Simulation summary

tetragonal HZO (HfZrO4) (P-421m), neutral hafnium-site vacancy (V_Hf), calculated in a cell of 24 atoms | DFT-LDA | calculated maximum gap around the Fermi energy 3.117 eV | calculated HOMO-LUMO gap 0.058 eV
TaN (P-3m1), F substituting for N, under -1.5% of biaxial strain in the (0001) plane, 1 in 18 | DFT (PBEsol) | lattice parameter a 2.849 angstrom | cell length c 5.954 angstrom | average distance from the dopant site to its 6 nearest neighbors 2.312 angstrom | volume change per atom 0.944 %
rock-salt scandium phosphide, (110) facet, 5.6 Å slab | DFT-LDA | work function φ 4.47 eV
hexagonal aluminum nitride (AlN) (P-6m2) | r2SCAN+rVV10 | cell volume per atom 11.8 A^3/atom; vs experiment: AlN (P63mc): volume 10.43 Å³/atom (diffraction)